HgCoS2 in No. 166 was studied in MACE-MPA-0 (machine-learned potential) (remark: doubtful: it relaxed to a cell whose proportions differ from the given one's by over 8%), where its G_H equals 12.01 GPa, its Hill-averaged Young's modulus equals 32.52 GPa, its second-order elastic constant C11 equals 73.11 GPa, its second-order elastic constant C12 equals 33.68 GPa, its second-order elastic constant C13 equals 28.83 GPa and its second-order elastic constant C33 equals 35.01 GPa.
Mg3WAu12 in No. 123 (on the lattice of Mg3WPt12) was studied in GGA-PBEsol, where its near-Fermi-level density of states (DOS, window half-width ≈ 0.4 eV) equals 0.576 states/eV per atom.
Within GLLB-SC, Mg2PbCl6 in No. 162 is found to have an electron effective mass of 0.97 m₀.
Within CHGNet 0.3.0 (machine-learned potential), TaMoAuAl5 in No. 25 (-0.5% biaxial strain in the (100) plane) (remark: doubtful: it relaxed to a cell whose proportions differ from the given one's by over 8%) is found to have an elastic strain energy of 0.103 meV per atom and an average of the two in-plane principal stresses (tension taken as positive) of -0.214 GPa.
Within HSE06 hybrid DFT, ordered Sc3Te0.5Se0.5 in No. 38 (+2% biaxial strain in the (001) plane) is found to have an elastic strain energy of 8.594 meV per atom and an average of the two in-plane principal stresses (tension taken as positive) of 2.842 GPa.
Within GGA-PBEsol, FeCo2Ni2Pt in No. 38 (Amm2 order with 57% unlike pairs) is found to have a net spin moment of 1.26 μB/atom.
dimorphite (tetraarsenic trisulfide) (-0.5% biaxial strain in the (001) plane) was studied in mBEEF, where its electron effective mass equals 1.28 m₀.
Pt8Cu in No. 139 was studied in MACE-MPA-0 (machine-learned potential), where its second-order elastic constant C44 equals 84.12 GPa, its Hill-averaged Poisson ratio equals 0.380, its longitudinal wave velocity of the polycrystalline aggregate equals 4.074 km s⁻¹, its transverse elastic wave velocity in the polycrystal equals 1.792 km s⁻¹ and its elastic-constant Debye temperature T_D equals 242.7 K.
Within BEEF-vdW, tetradymite-type Bi2Se2Te (+3.6% uniaxial strain along [0001]) is found to have a volume of 35.1 Å^3/atom. In experiments on unstrained Bi2Se2Te (R-3m), the volume is 29.43 Å³/atom (diffraction).
Mn4Co3Ni in No. 123 was studied in GGA-PBEsol, where its G_H equals 103.7 GPa, its Hill-averaged Young's modulus equals 266.3 GPa, its second-order elastic constant C11 equals 304.3 GPa, its second-order elastic constant C12 equals 166.4 GPa, its second-order elastic constant C13 equals 152.2 GPa and its second-order elastic constant C33 equals 295.1 GPa.
Within GLLB-SC, CSe2 in P42/mnm (remark: doubtful) is found to have a directionally averaged hole effective mass (harmonic mean) of 1.047 m₀.
Within MS2, Sc3FeN in No. 221 is found to have a net spin moment of 0.16 μB/atom.
Within PET-OMat-S (machine-learned potential), Au3Sn in No. 225 is found to have a formation energy per atom of -0.03 eV atom⁻¹.
Within PBEsol+DMFT, Zr2NiSi3 in P63/mmc is found to have a long-time d-shell moment in the paramagnet (maximum over sites) of 0.010 Bohr magnetons, a largest instantaneous d-shell magnetic moment of 0.995 Bohr magnetons and a quasiparticle mass enhancement of 1.035.
Ir4PtNi in No. 6 was studied in MACE-MPA-0 (machine-learned potential) (remark: without LO-TO splitting), where its ω_max(Γ) equals 191 1/cm.
H4Pb2CuO4Br2 in P4mm was studied in GW (G0W0@r2SCAN), where its computed energy band gap equals 3.13 eV.
Within GGA-PBEsol, Pb4SnSe3Te2 in No. 107 (remark: without LO-TO splitting) is found to have an ω_max(Γ) of 143 1/cm.
Within MACE-MPA-0+D3(BJ) (machine-learned potential), Ca3Mg2Au2P4 in No. 164 is found to have a bulk modulus K of 82 GPa.
Sr2Au6In in No. 225 was studied in WC (remark: doubtful: it includes the strain energy of another functional's geometry), where its formation energy per atom equals -0.50 eV atom⁻¹.
Within PET-MAD-S 1.6+D3(BJ) (machine-learned potential), C2F6Br5SeTa in No. 36 (remark: without LO-TO splitting) is found to have an ω_max(Γ) of 1205 1/cm.
Within GGA-PBEsol, Ni2AuCuSn4 in No. 164 is found to have a bulk modulus K of 112 GPa.
Within HSE06 hybrid DFT, ZrMg2Ga in No. 139 is found to have a volume of 20.6 Å^3/atom.
Fe6GaTl in No. 123 was studied in PET-OMat-S (machine-learned potential), where its second-order elastic constant C44 equals 94.81 GPa and its Hill-averaged Poisson ratio equals 0.299.
Within OFR2, BaMgCu in No. 129 (-1% biaxial strain in the (001) plane) is found to have a near-Fermi-level density of states (DOS, window half-width ≈ 0.2 eV) of 0.763 states/eV per atom.